First-principles data

compound	space group	theory	volume [Å³ per atom]	experiment
Th₂Rh₆Be	Fm3̄m, #225	DFT (r2SCAN)	16	-
Sc₃GeTe₂	R3̄m, #166	DFT (r2SCAN)	24	-
1T-PtSe₂	-	optB86b-vdW	21	volume = 20.18 Å³/atom (diffraction)
LaPd₂Al₃	P6/mmm, #191	DFT (r2SCAN)	19	volume = 18.51 Å³/atom (diffraction)
Au₅ZnIn	Cmcm, #63	DFT (r2SCAN)	18	-
Hf₂NiGe	P2₁/m, #11	DFT (r2SCAN)	17	-
Sr2Cu2ZrSe5	C2/m	r²SCAN+rVV10	23	-
KCuSe	P6₃/mmc, #194	r²SCAN+rVV10	24	volume = 24.06 Å³/atom (diffraction)
CaAgPO₄	Cmcm, #63	DFT (r2SCAN)	13	-
In₂Sn	C2/m, #12	vdW-DF3-opt2	27	-
UHf₃N₄	R3̄m, #166	DFT (r2SCAN)	12	-
RbRhPb₄	I4/mcm, #140	DFT (r2SCAN)	33	-